{"compound": "Nb₅CoRu₅Pt", "space_group": "Imm2, No. 44", "method": "hybrid DFT (HSE06)", "density of states within about 0.4 eV of the Fermi level [states/eV per atom]": 0.503}
{"compound": "ordered GaSe₀.₅S₀.₅", "space_group": "R3m, No. 160", "method": "PBEsol+D3", "lowest optical phonon at the zone centre (negative if imaginary) [cm⁻¹]": 64.99}
{"compound": "Mn₁₄FeCo", "space_group": "P4/mmm, No. 123", "method": "vdW-DF2", "remark": "doubtful: it includes the strain energy of another functional's geometry", "energy of formation [eV/atom]": 0.12}
{"compound": "Sr₂NiTeO₆", "space_group": "Immm, No. 71", "system": "spin-parallel state", "experiment": "Sr2NiTeO6 (C2/m): volume 12.33 Å³/atom (diffraction)", "method": "PBEsol+U", "volume [Å³/atom]": 12.2}
{"compound": "Nb3WFe2", "space_group": "P4/mmm", "method": "MACE-MPA-0 (machine-learned potential)", "lowest optical phonon at the zone centre (negative if imaginary) [cm⁻¹]": 77.84}
{"compound": "Nb3CN2", "space_group": "Immm", "system": "+4.5% shear strain between [010] and [001]", "method": "DFT (r2SCAN)", "mean distance to the nearest neighbour [Å]": 2.173, "shortest distance from N to its first shell of neighbours [Å]": 2.207, "longest distance from N to its first shell of neighbours [Å]": 2.286}
{"compound": "Pb₄As₂O", "space_group": "I4mm, No. 107", "system": "constrained to the Ba₄As₂O lattice", "method": "DFT-PBEsol", "mean distance to the nearest neighbour [Å]": 2.613, "mean distance from the Pb site to its first shell of neighbours [Å]": 2.557}
{"compound": "GeH₃BCl₅PSi", "space_group": "P2₁/m, No. 11", "system": "external pressure of 1 GPa", "method": "r²SCAN+D3(BJ)", "calculated band gap [eV]": 3.16}